Computed values

| formula | symmetry | case | functional | remark | highest optical phonon frequency at Γ [cm⁻¹] | lab value |
|---|---|---|---|---|---|---|
| NbAu2 | I4/mmm | - | DFT-r2SCAN | without LO-TO splitting | 189 | - |
| NaSrCaInBr6 | R3 | - | DFT-PBEsol | without LO-TO splitting | 188 | - |
| Sr2Ca4TeSe5 | No. 5 | shear strain of +2.25% between the [100] and [010] directions | SevenNet-l3i5+D3(BJ) (machine-learned potential) | without LO-TO splitting | 226 | - |
| MoIn4 | No. 229 | - | DFT-HSE06 | without LO-TO splitting | 238 | - |
| Na2Fe2OTe2 | I4/mmm | on the lattice of Na2Fe2OSe2 | DFT-PBEsol | without LO-TO splitting | 408 | - |
| Ta4W | No. 166 | under uniaxial strain of -1.5% in the [11-20] direction | DFT-r2SCAN | without LO-TO splitting | 177 | - |
| Zr3Se4Te2 | No. 164 | - | r2SCAN+rVV10 | without LO-TO splitting | 253 | - |
| rhombohedral Bi2Te3 | No. 166 | under uniaxial strain of +3% in the [11-20] direction | rVV10 | without LO-TO splitting | 130 | unstrained Bi2Te3 (R-3m): highest zone-centre phonon 137.6 cm⁻¹ (4 K, Raman scattering) |
| InMgF3 | No. 221 | - | vdW-DF-cx | without LO-TO splitting | 435 | - |
| MnPd2Pb | Fm-3m | - | MACE-MPA-0 (machine-learned potential) | without LO-TO splitting | 144 | - |
| PbZn4Se3Te2 | No. 160 | in the CdZn4Se3Te2 lattice | DFT-r2SCAN | without LO-TO splitting | 237 | - |
| TiRuGe | P-6m2 | - | DFT-PBEsol | without LO-TO splitting | 279 | - |
| POFCl2 | P21/c | at 8 GPa | rVV10 | without LO-TO splitting | 1271 | - |
| CuHg2InSe4 | I-4 | -0.5% biaxial strain in the (001) plane | DFT-r2SCAN | without LO-TO splitting | 210 | - |
| LaSn | No. 63 | - | DFT-HSE06 | without LO-TO splitting | 148 | - |
| Co2WSi3 | No. 115 | - | DFT-HSE06 | without LO-TO splitting | 424 | - |
| beta-MoB | Cmcm | - | optB88-vdW | without LO-TO splitting | 658 | - |
| β-InSe | - | under uniaxial strain of +2% in the [1-100] direction | HSE06+D3 | without LO-TO splitting | 227 | unstrained InSe (P63/mmc): highest zone-centre phonon 227 cm⁻¹ (micro-Raman at room temperature) |
| Y2C electride | No. 166 | biaxially strained by +1.6% in the (0001) plane | DFT-r2SCAN | without LO-TO splitting | 382 | - |
| Ba2CuNiO4 | No. 12 | biaxially strained by -2% in the (001) plane | SevenNet-l3i5+D3(BJ) (machine-learned potential) | without LO-TO splitting | 569 | - |
| Mg3Pt2Au | P4/mmm | +1.5% biaxial strain in the (110) plane, other dimensions held | DFT-PBEsol | without LO-TO splitting | 302 | - |
| Ga5Al2SbAs6 | No. 160 | uniaxial strain ∥ [11-20]: +3%, transverse dimensions constant | MACE-MPA-0 (machine-learned potential) | without LO-TO splitting | 323 | - |
| BaRu2Sb2 | I4/mmm | - | HSEsol | without LO-TO splitting | 258 | - |
| Sr2AgO4 | No. 139 | - | DFT-r2SCAN | without LO-TO splitting | 659 | - |